Compound  Symmetry  Case  experimental value  Functional  Result
NiAu5Sn6  R-3  -  -  r2SCAN  density of electronic states g(E) within roughly 0.4 eV on either side of the Fermi level 0.365 states/eV per atom; highest phonon frequency at q = 0 for the cell used in the calculation 187.1 cm⁻¹
CuF2  Cmce  -  CuF2 (monoclinic distorted rutile, P21/c): ordered moment = 0.75 μB (for Cu, neutron powder diffraction)  rVV10  highest phonon frequency at q = 0 for the cell used in the calculation 513.7 cm⁻¹; maximum site-projected spin moment 0.731 Bohr magnetons
HfO3Sn  R3m  -1.5% (0001) biaxial strain  -  r2SCAN  energy difference ΔE with respect to the unstrained lattice 6.190 meV/atom; average in-plane normal stress (+ tensile, − compressive) -4.639 GPa
Nb2O5  Pmmn  -  Nb2O5 (high-temperature form, P2/m): formation enthalpy = -454 kcal/mol (298 K)  rVV10  formation energy per atom -2.84 eV per atom
ordered RbIBr0.5Cl0.5  Cm  -  -  HSE06  computed Eg^dir 3.014 eV
Cu4Si2Ti3  P-62m  -  -  MACE-MPA-0 (machine-learned potential)  K0 140 GPa
FSY  Pnma  same cell size and shape as LaSF  -  DD-r2SCANH  computed bandgap 4.73 eV
Ga2InZn  R-3m  -  -  r2SCAN+SOC  density of electronic states g(E) within roughly 0.2 eV on either side of the Fermi level 0.342 states/eV per atom; mean Fermi velocity ⟨vF⟩ 13.84 10⁵ m/s
AlB3As4  R3m  -  -  r2SCAN  ρ 4.702 g/cm³; average nearest-neighbor distance 2.112 Å; lattice parameter a 3.526 Å; c lattice constant 35.33 Å; mean radius of the first coordination shell around the arsenic site 2.126 Å
K3NaZn2Se4  Cm  -  -  PET-MAD-S 1.6 (machine-learned potential)  average volume per atom 28.1 Å3/atom
C2GeMo4Sb  P-6m2  same cell size and shape as Nb4GeC2Sb  -  optB88-vdW  density of electronic states g(E) within roughly 0.2 eV on either side of the Fermi level 0.694 states/eV per atom
Ba2Au2Zn  Immm  on the lattice of Ba2Rh2Zn  -  HSE06  density of electronic states g(E) within roughly 0.2 eV on either side of the Fermi level 0.442 states/eV per atom